| Compound | Space group | System | Method | Remark | Result | experimental value |
|---|---|---|---|---|---|---|
| Sr2Au6Si3 | R-3c | no spin | DFT (r2SCAN) | - | E_form -0.47 eV atom⁻¹ | - |
| HgO | Pm-3m | - | G0W0 from r2SCAN | - | G0W0/r2SCAN relative band narrowing at E_F -2 %; occupied quasiparticle bandwidth from one-shot GW on r2SCAN 8.44 eV; G0W0 quasiparticle weight at the Fermi level (r2SCAN starting point) 0.609 | - |
| Cu2GeTe4Zn | I-42m | temperature: 300 | Boltzmann equation in the hybrid HSE06 | k-mesh untested | average κ_L at room temperature (HSE06, BTE) 8.10 W/(m·K); lattice thermal conductivity along the least conductive direction at room temperature (BTE, HSE06) 6.95 W/(m·K); ratio of κ_L along the most conductive direction to that along the least conductive at room temperature (Boltzmann transport, HSE06) 1.25 | thermal conductivity 3.8 W/(m K) (295 K, less the electrons' part, room-temperature lattice conductivity) |
| O8SnZr3 | I-42m | - | hybrid DFT (HSE06) | - | net magnetization 0.00 μB/atom | - |
| AlB2-type Si2Y | - | - | DFT (r2SCAN) | - | average volume per atom 19.1 A^3/atom | volume 17.53 Å³/atom (diffraction) |
| SSeZr | P3m1 | - | r2SCAN+rVV10 | - | density 4.62 g/cm³; decomposition energy (negative if stable) 0 meV/atom; cohesive energy 5.60 eV atom⁻¹ | - |
| CaIrSn2(112) slab | Cmcm | - | r2SCAN+rVV10 | - | γ_surf 1.09 J m-2 | - |
| GeTe | Pnma | - | DFT (r2SCAN) | - | net magnetization 0.00 μB/atom | - |
| triplite FMn2O4P | - | - | r2SCAN, with a whole hole | - | X-ray absorption cross section at the first maximum of the phosphorus K edge in the full-core-hole approximation 0.744 Mb; position of the lowest-energy peak in the phosphorus K-edge X-ray absorption spectrum calculated with a full 1s core hole 2152.65 eV; P K-edge E_0 (first inflection, FCH) 2150.2 eV; P K-edge XAS energy at maximum intensity, E_max (FCH) 2152.6 eV | - |
| HfN4Y5 | C2/m | - | Eliashberg theory (on r2SCAN's linear response, with PBEsol's spin-orbit correction) | - | r2SCAN electronic specific heat coefficient γ, including any spin-orbit correction 8.86 mJ/(mol K²); anisotropic Eliashberg T_c (r2SCAN, with any spin-orbit correction) 0.0 K; total EPC strength 0.28; isotropic Eliashberg T_c 0.0 K; λ⟨ω²⟩ (r2SCAN, with any SOC correction) 317 meV²; logarithmic average phonon frequency ω_log in r2SCAN, including any spin-orbit correction 25.8 meV | - |
| O6Sb2Zn | P4_2/mnm | - | Boltzmann equation in the hybrid HSE06 | - | off-diagonal fraction κ_OD/κ_L at room temperature from phonon Boltzmann transport at the HSE06 level 1.80 %; ratio of κ_L along the most conductive direction to that along the least conductive at room temperature (Boltzmann transport, HSE06) 1.01; lattice thermal conductivity along the least conductive direction at room temperature (BTE, HSE06) 19.73 W/(m·K); mode-averaged relative phonon linewidth ⟨Γ/ω⟩ (HSE06 + BTE, 300 K) 1.03 %; average κ_L at room temperature (HSE06, BTE) 19.79 W/(m·K); directionally averaged HSE06 κ_L at room temperature with 20 nm grains 6.06 W/(m·K) | - |
| CdLi2S4Sn | Pmn2_1 | - | r2SCAN+rVV10 | - | density 3.45 g/cm³; decomposition energy (negative if stable) -11 meV/atom; cohesive energy 3.55 eV atom⁻¹ | - |
| ordered ZnTe0.25Se0.75 | P-43m | - | DFT (r2SCAN) | - | λ (r2SCAN, 0.05 holes/atom) 0.17; logarithmic average phonon frequency ω_log at 0.05 holes per atom in r2SCAN 11.2 meV; r2SCAN superconducting transition temperature from anisotropic theory with 0.05 holes per atom 0.0 K; r2SCAN superconducting transition temperature at a doping of 0.05 holes per atom 0.0 K | - |
| Mg2CdO3 | P-3m1 | - | DFT-PBEsol | - | E_form -2.16 eV atom⁻¹ | - |
| Cu2Ga2La | P4/nmm | - | DFT (r2SCAN) | - | E_form -0.48 eV atom⁻¹ | - |
| FeLaO6Te | P-31c | - | DFT (r2SCAN) | - | Λ at κ_cum/κ_L = 0.5 (r2SCAN phonon BTE, 300 K) 20.7 nm; four-phonon contribution to the total scattering rate of heat-carrying phonons at room temperature (BTE, r2SCAN) 4.4 % | - |